Calculated properties

At the HSE06 hybrid DFT level, AlLaLu$_{5}$O$_{12}$Sc (Cm, monoclinic) shows a calculated band gap of 5.5 eV. According to HSE06@PBE, a two-dimensional structure of HfSSe (C2/m, monoclinic) (2L) has a calculated band gap of 1.3 eV. At the DFT (PBEsol) level, a (110)-oriented slab of AgInNaY (approx. thickness 8 Å, Cd instead of the outermost In) shows a calculated band gap of 0.0 eV. According to r2SCAN meta-GGA, the (110) surface of GdScSi2 (Amm2) (8.4 Å film) has a calculated band gap of 0.0 eV. At the HSEsol level, Nb$_{3}$P$_{4}$Ta (Pmm2, orthorhombic) shows a calculated band gap of 0.0 eV. At the HSEsol level, a two-dimensional structure of HfS$_{4}$Se$_{2}$SnZr shows a calculated band gap of 1.4 eV. According to HSE06@PBE, a two-dimensional structure of Hf$_{2}$O$_{5}$SSn has a calculated band gap of 2.4 eV. According to HSE06@PBE, a (11-20) slab of BrClCs$_{2}$ (R-3m, rhombohedral) (5.0 Å thick film) has a calculated band gap of 5.3 eV. At the r2SCAN+SOC level, a (10-11) slab of IrPd (R-3m, rhombohedral) (7.1 Å thick film) shows a calculated band gap of 0.0 eV. At the HSE06@PBE level, a two-dimensional structure of Hf$_{2}$SSe$_{3}$ (Pm, monoclinic) (2L) shows a calculated band gap of 1.4 eV. Experimentally, bulk Hf2SSe3 (alloy, P-3m1) has a band gap of 1.35 eV (300 K, optical absorption edge). According to DFT (PBEsol), a (110) slab of chromium tantalate (CrTaO$_{4}$) (I4$_{1}$md, tetragonal) (9.3 Å thick film) has a calculated band gap of 0.8 eV. As measured, bulk CrTaO4 (alloy, P42/mnm) has a band gap of 2.82 eV (UV-vis diffuse reflectance). At the DFT (PBE) level, a (001) slab of Mg$_{2}$Zn (C2/c, monoclinic) (5.0 Å thick film) shows a calculated band gap of 0.0 eV.